Computed values

(010) PdMgF4 surface in Cmmm, No. 65, film 13.3 angstroms in thickness by hybrid DFT (HSE06) => calculated energy band gap 0.0 eV
(110) TaRb3Se2Po2 surface in Fmm2, No. 42, film 17.0 angstroms in thickness by hybrid DFT (HSE06) => calculated energy band gap 2.2 eV
(10-10) GaPt2Y surface in P63/mmc, No. 194, film 11.3 angstroms in thickness by hybrid DFT (HSE06) => calculated energy band gap 0.0 eV
ordered MgSe0.125Te0.875 in Pmm2, No. 25 by hybrid DFT (HSE06) => calculated energy band gap 3.1 eV
InTlAs2P4Se12 in P1, No. 1 by DFT-PBEsol => calculated energy band gap 0.7 eV
SbAsTe3 in Pnma, No. 62, freestanding sheet, 2-layer slab by r2SCAN+D3(BJ)-ATM => calculated energy band gap 0.8 eV
PrNiO2 in P4/mmm by hybrid DFT (HSE06) (remark: doubtful) => calculated energy band gap 0.0 eV
(11-20) Ga2AgAu4La surface in R-3m, No. 166, film 6.7 angstroms in thickness by r2SCAN+D4 => calculated energy band gap 0.0 eV
(100) TiZr2N2 surface in C2/m, No. 12, film 9.2 angstroms in thickness by optB88-vdW => calculated energy band gap 0.0 eV
CoCu2Al2 in I4mm, (110) surface, 8.4 Å film by hybrid DFT (HSE06) => calculated energy band gap 0.0 eV
SnAg4Sc5 in P4/mmm, No. 123 by r2SCAN+SOC => calculated energy band gap 0.0 eV
(001) AlPd2 surface in Pnma, No. 62, film 3.9 angstroms in thickness by DFT (r2SCAN) => calculated energy band gap 0.0 eV
Sn3In4O12 in P1, No. 1 by hybrid DFT (HSE06) => calculated energy band gap 2.7 eV [experiment: Sn3In4O12 (alloy, R-3): optical gap = 3.8 eV (film, UV absorption edge)]
(10-10) Al3Co2Ti3 surface in P-62m, No. 189, film 5.8 angstroms in thickness by TM => calculated energy band gap 0.0 eV
Ga2In2Ca4P3N in I4mm, No. 107 by hybrid DFT (HSE06) => calculated energy band gap 0.0 eV
(010) TiSc5As6 surface in C2/m, No. 12, film 17.0 angstroms in thickness by DFT (r2SCAN) => calculated energy band gap 0.0 eV
NbPt2 in Immm by OFR2 => calculated energy band gap 0.0 eV
(010) CdTlBr3 surface in Pnma, No. 62, film 8.2 angstroms in thickness by HISS (remark: doubtful: a label or description may not fit the structure that was computed) => calculated energy band gap 5.0 eV
InAu2Y, thin (110)-oriented layer, ~7 Å thick by hybrid DFT (HSE06) => calculated energy band gap 0.0 eV
Hg3SSe2 in Cmc21, No. 36 by rev-vdW-DF2 => calculated energy band gap 0.0 eV
(10-10) Al3NiCa3Si2 surface in P-62m, No. 189, film 17.7 angstroms in thickness by hybrid DFT (HSE06) => calculated energy band gap 0.0 eV
LaNi2Pt2Ga6 in Amm2 by hybrid DFT (HSE06) => calculated energy band gap 0.0 eV
(100) Na2FrP surface in Pmmn, No. 59, film 9.9 angstroms in thickness by DFT (r2SCAN) => calculated energy band gap 0.4 eV
NbNi8, (100) film, about 11 Å thick ({110} on the underlying cubic axes) by hybrid DFT (HSE06) => calculated energy band gap 0.0 eV